formula	symmetry	system	experiment	functional	result
rhombohedral CdCN2 (cadmium cyanamide)	R-3m, rhombohedral	-	-	HSE06+BSE	binding energy E_bind of the lowest momentum-direct exciton 0.407 eV; 589 nm reflectivity 13.12 %; refractive index n (λ = 589 nm) 2.136
monoclinic PNBrCl	Cm, monoclinic	1 + 1 superlattice	-	evGW+BSE	binding energy E_bind of the lowest momentum-direct exciton 2.135 eV; lowest bright exciton energy 5.994 eV; n_BSE(589 nm) 1.706
tetragonal TiGeO4	P-421m, tetragonal	2 + 2 superlattice	-	HSE06+BSE	binding energy E_bind of the lowest momentum-direct exciton 0.417 eV; 589 nm reflectivity 16.56 %; refractive index n (λ = 589 nm) 2.372
ferroelectric lithium tantalate	-	-	refractive index = 2.18 (single crystal, at 633 nm, listed as n0)	G0W0+BSE	binding energy E_bind of the lowest momentum-direct exciton 0.572 eV; n_BSE(589 nm) 2.294
rhombohedral AcHClI	R3m, rhombohedral	-	-	HSE06+BSE	binding energy E_bind of the lowest momentum-direct exciton 0.521 eV; lowest bright exciton energy 4.445 eV; n_BSE(589 nm) 2.239
wolframite-type magnesium tungstate	-	-	refractive index = 1.988 (at 633 nm, least principal value, prism coupler)	HSE06+BSE	binding energy E_bind of the lowest momentum-direct exciton 1.281 eV; lowest bright exciton energy 3.910 eV; n_BSE(589 nm) 2.150